At the PBEsol level, Sr2In [I4/mmm] shows a cell volume per atom of 39 Å³/atom.
At the r2SCAN+rVV10 level, In₂S₃ [Pbcn] shows a cell volume per atom of 21 Å³/atom. When In2S3 (R-3c) is measured, the volume is 21.83 Å³/atom (diffraction).
According to r2SCAN, NaHg [P4/mmm] has a cell volume per atom of 25 Å³/atom. Measurements on NaHg (Cmcm) find a volume of 25.26 Å³/atom (diffraction).
At the r2SCAN level, MgPd₂Zn [P4/mmm] shows a cell volume per atom of 15 Å³/atom.
At the r2SCAN+rVV10 level, K₄Na₄Ni₃Ga₄ [P3̄m1] shows a cell volume per atom of 33 Å³/atom.
According to r2SCAN, Pd₂CuSb [Fm3̄m] has a cell volume per atom of 16 Å³/atom.
According to r2SCAN, Zr₂Cu₂Ga [P4/mbm] has a cell volume per atom of 17 Å³/atom.
According to r2SCAN, Si₂ON₂ [Cmc2₁] has a cell volume per atom of 12 Å³/atom. Measurements on it find a volume of 11.82 Å³/atom (diffraction).